DFT results

Calculations on CoTiHfSi$_{2}$ in I$\bar{4}$m2 with LDA (remark: without LO-TO splitting) yield a highest-frequency Γ mode without LO–TO splitting of 557 cm⁻¹. With optB88-vdW, we obtain for CsCl-type GaRu (biaxially strained by -1.5% in the (001) plane) (remark: without LO-TO splitting) a highest-frequency Γ mode without LO–TO splitting of 219 cm⁻¹. With BLYP, we obtain for Ga$_{5}$CoLu in P4/mmm (+1.6% strain applied along the [110] axis) a density of states N(E) averaged over approximately E$_{F}$ ± 0.2 eV of 0.297 states/eV per atom. With rVV10, we obtain for C10H16O5 in P1 an atomic volume of 8.1 A^3/atom. Experiment gives C10H16O5 (P1) a volume of 8.60 Å³/atom (200 K, diffraction). With PBEsol+D3, we obtain for chalcopyrite MgGeP$_{2}$ (biaxially strained by +1% in the (001) plane) a m$_{h}$* (harmonic average over directions) of 0.271 m_0, an E$_{strained}$ − E$_{unstrained}$ of 0.839 meV per atom and an average in-plane stress (tensile positive) of 0.637 GPa. With PBEsol, we obtain for YCoNiAs2 in P4/nmm an E$_{form}$ of -0.85 eV atom⁻¹. Calculations on BiZnHf in I4/mmm with r2SCAN yield a lattice constant a of 4.341 Å, a lattice parameter c of 14.22 Å, a theoretical density of 11.23 g/cm³, a mean nearest-neighbour (NN) spacing of 2.912 Å, a shortest Hf–X distance (X in the first shell) of 2.905 Å and a distance from Hf to its farthest first-shell neighbor of 3.129 Å. Calculations on RhCu6 in R-3m with r2SCAN yield an atomic volume of 11.9 A^3/atom.